Computed values

Task: estimate the LDA result for SbSI in Pnma (applied [010]–[100] shear of +1.5%).
Answer: elastic strain energy 0.266 meV per atom and shear component of the stress tensor 0.204 GPa

Q: What does PBE give for tetragonal gamma-LiAlO2 ((001) biaxial strain, ε = -0.8%)?
A: The conduction-band effective mass is 0.46 m₀.

Q: What does MACE-MPA-0 (machine-learned potential) give for Mg5ZnO6 in Cm?
A: The atomic volume is 11.3 A^3/atom.

Q: What does PBEsol give for zinc-blende ZnS in F-43m (+1.5% biaxial strain in the (110) plane, other dimensions held)?
A: The total (electronic + ionic) dielectric constant is 9.4.
In experiments on unstrained ZnS (F-43m), the static permittivity is 8.9 (300 K, oscillator fit to infrared reflectivity).

Q: What does LDA give for In3GaSe3S in P3m1?
A: The calculated bandgap energy is 0.26 eV.

Task: estimate the PBE result for HfSO5 in Pnma.
Answer: atomic volume 16.2 A^3/atom

Q: What does LDA give for Zn3CdTe4 in P63mc?
A: The harmonic average of the effective mass of holes over crystal directions is 0.200 m₀.

Q: What does MACE-MPA-0+D3(BJ) (machine-learned potential) give for YAlO3 in R32?
A: The atomic volume is 11.5 A^3/atom.
In the lab, YAlO3 (P63/mmc) shows a volume of 12.34 Å³/atom (diffraction).

Task: estimate the PBE result for rhombohedral LaAlO3 ((0001) in-plane biaxial strain of +1.6%, no out-of-plane cell relaxation).
Answer: conduction-band effective mass 1.25 m₀

Task: estimate the SevenNet-l3i5 (machine-learned potential) result for NbSiC2 in P63mc (remark: without LO-TO splitting).
Answer: highest-frequency Γ mode without LO–TO splitting 709 cm⁻¹

Q: What does HSE06@PBE give for CdHg2Zn2S5 in Imm2 ((010) biaxial strain, ε = +1.5%)?
A: The calculated lowest direct bandgap is 1.528 eV.

Q: What does PBE give for Mg2CdZnTe4 in Cm?
A: The harmonic average of the effective mass of holes over crystal directions is 0.348 m₀.

Q: What does LDA give for AlB3N2As2 in Imm2?
A: The formation energy per atom is -0.13 eV per atom.

Q: What does GW (G0W0@PBE) give for CsPbI2Br in Pmmm (started as Pmmm)?
A: The calculated bandgap energy is 3.17 eV.

Task: estimate the PBEsol result for W2Si3C5 in R3m (ε_[0001] = -1%, uniaxial).
Answer: calculated bandgap energy 0.00 eV

Q: What does PBEsol give for AlIn2GaO6 in R3 ((0001) in-plane biaxial strain of -4.5%, no out-of-plane cell relaxation)?
A: The elastic strain energy is 77.10 meV per atom and the mean biaxial stress (tension positive) is -27.54 GPa.